Computed values

compound & space group & case & functional & remark & result & measured \\
\hline
ordered W$_{0.5}$Mo$_{0.5}$S$_2$ & P$\bar{6}$m2 & -3% [11$\bar{2}$0] uniaxial strain, lateral dimensions fixed & GFN1-xTB (tight binding) & doubtful: it relaxed to a cell whose proportions differ from the given one's by over 8%; without LO-TO splitting & top optical phonon 455 cm-1 & - \\
Ta2Ti3Mn & R-3m & - & HSEsol & - & volume 16 Å³/atom & - \\
I$_4$KNaTl$_2$ & P2/m & ε_[100] = +3%, uniaxial & HSE06 & - & calculated smallest direct gap 3.530 eV & - \\
TiAl3-type Pt$_3$Ta & - & - & PBEsol & - & volume 15 Å³/atom & Pt3Ta (Pmmn): volume = 15.39 Å³/atom (diffraction) \\
MgZnO2 & Pmmn & +2% biaxial strain in the (100) plane & HSE06 & - & calculated smallest direct gap 4.404 eV & MgZnO2 (alloy, P63mc): band gap = 4.5 eV (film) \\
WRu3 & Pm-3m & - & WC & doubtful: it includes the strain energy of another functional's geometry & energy relative to the P63/mmc structure 40.55 meV/atom & - \\
ZrSnS2Te2 & P3m1 & -1.5% uniaxial strain along [11-20] & rVV10 & - & density of states within about 0.2 eV of the Fermi level 0.286 states/eV per atom; energy relative to the unstrained cell 1.398 meV/atom; uniaxial stress, positive in tension -0.917 GPa & - \\
rhombohedral Rb2KAu3Sb2 & R-3m & under 2 GPa & CHGNet 0.3.0 (machine-learned potential) & - & volume 30 Å³/atom & - \\
BPSi$_2$ & I$\bar{4}$2d & ε_[100] = +1.2%, uniaxial & r2SCAN50 & - & calculated band gap 2.9 eV & - \\
Au$_2$LaP$_2$Sr & P$\bar{3}$m1 & ε_[11$\bar{2}$0] = -3.6%, uniaxial & r2SCAN & - & lattice constant a 4.300 Å; lattice constant c 8.671 Å; density 8.375 g/cm³; mean distance to the nearest neighbour 2.705 Å; shortest distance from La to its first shell of neighbours 3.180 Å; longest distance from La to its first shell of neighbours 3.344 Å & - \\
KNaSbH & P3m1 & - & r2SCAN+D3(BJ)-ATM & - & mean electronic relative permittivity 5.081; long-wavelength refractive index (mean over directions) 2.254 & - \\
Na2ScSbSe4 & P2/m & - & PBEsol & doubtful & mean electron mass 0.21 m_e & - \\
BrSbZn$_2$ & P$\bar{4}$m2 & - & PBEsol & - & elastic constant C33 33.63 GPa; elastic constant C44 18.74 GPa; Poisson's ratio (Hill average) 0.291; longitudinal speed of sound in a polycrystal 3.372 km/s; transverse speed of sound in a polycrystal 1.832 km/s; elastic Debye temperature 201.4 K & - \\
Ga$_3$InP$_3$Sb & R3m & +0.5% biaxial strain parallel to (0001) & r2SCANh & - & calculated band gap 0.5 eV & - \\
Ag$_2$AuHf & I4/mmm & - & PBEsol & - & volume 17 Å³/atom & - \\
As$_2$Cl$_2$O$_6$Ti & P$\bar{3}$ & - & r2SCAN+D3(BJ) & - & static permittivity 8 & - \\
Au$_3$NbTe$_4$ & P$\bar{4}$3m & -1% biaxial strain parallel to (110) & PBEsol & - & calculated band gap 1.0 eV & - \\
NbRu2Pt & P4/mmm & +3.38% shear strain between [100] and [001] & HSE06 & - & calculated band gap 0.0 eV & - \\
H$_2$HfS & R3m & - & PET-OMAD-S (machine-learned potential) & - & volume 11 Å³/atom & - \\
AlIn$_2$N$_4$Sc & Cmmm & - & OFR2 & - & mean electron mass 0.16 m_e & - \\
Al$_3$AsPSb & Cm & - & PET-OMat-S+D3(BJ) (machine-learned potential) & - & volume 24 Å³/atom & - \\
In3SeS & P2/m & - & HSE06 & - & energy of formation -0.4 eV/atom & - \\
Al$_2$Ga$_3$In$_3$N$_8$ & P3m1 & - & DSH & - & calculated band gap 1.7 eV & - \\
lanthanum yttrium oxide & P3m1 & -0.75% biaxial strain parallel to (0001) & r2SCAN & - & energy relative to the unstrained cell 1.504 meV/atom; mean in-plane stress, positive in tension -2.021 GPa & - \\